1. Y2TaNbO8 (space group P2), at 8 GPa: PBE0@PBE calculated bandgap energy 6.33 eV
2. MgTe (magnesium telluride) (space group Fm-3m), initialized in the P3221 phase: r²SCAN+D3(BJ) calculated bandgap energy 1.02 eV [observed: MgTe (F-43m): band gap 3.6 eV]
3. GeBi<sub>2</sub>Te<sub>4</sub>, atomically thin sheet, uniaxial strain ε<sub>yy</sub> = -0.8%, y in-plane and ⊥ shortest lattice vector: HSE06@PBE (remark: doubtful: the k-points may have missed a band edge, or a crossing of bands) calculated bandgap energy 1.40 eV
4. CuInSnO<sub>4</sub> (space group Pmc2<sub>1</sub>), at 2.5 GPa: TPSS calculated bandgap energy 0.00 eV
5. Al5As2Sb3 (space group R3m), on the lattice of Ga5As2Sb3: TPSS calculated bandgap energy 0.70 eV
6. Ge2BiSb3Te8 (space group Pm), +1% biaxial strain in the (001) plane: PBE0@PBE (remark: doubtful: the step to a band edge, which was taken from another method's bands, may not hold here) calculated bandgap energy 0.99 eV
7. spinel Sc<sub>2</sub>MnS<sub>4</sub>, under uniaxial strain of +1.6% in the [001] direction: PW91 calculated bandgap energy 0.60 eV
8. BiAs<sub>3</sub>Se<sub>2</sub>Te<sub>4</sub>, atomically thin sheet, at the lattice parameters of BiSb<sub>3</sub>Se<sub>2</sub>Te<sub>4</sub>: HSE06 hybrid DFT calculated bandgap energy 0.75 eV
9. Ga<sub>2</sub>Sb<sub>2</sub>S<sub>3</sub>Te<sub>3</sub>, atomically thin sheet: HSEsol calculated bandgap energy 1.04 eV
10. Ge<sub>2</sub>Sb<sub>2</sub>S<sub>5</sub> (space group Cm): DFT-LDA calculated bandgap energy 0.37 eV
11. LuScSi<sub>2</sub>O<sub>7</sub> (space group C2), +1.8% shear deformation between [010] and [001]: HSEsol calculated bandgap energy 6.62 eV
12. In3AlO6 (space group R3): DFT (PBE) calculated bandgap energy 1.60 eV
13. InNbO4 (space group P2/c), +3.6% shear strain between [001] and [010]: HSE06@PBE calculated bandgap energy 4.93 eV
14. AgSbSSe (space group R3m): LAK calculated bandgap energy 0.90 eV
15. In2SiGeO7 (space group Cm): HSEsol calculated bandgap energy 4.15 eV
16. NiAs-type PtSb (space group P6<sub>3</sub>/mmc), -2% (11-20) biaxial strain: LDA (VWN) calculated bandgap energy 0.00 eV [observed: unstrained PtSb (B8_1, P63/mmc): band gap 0 eV (a metal, no gap)]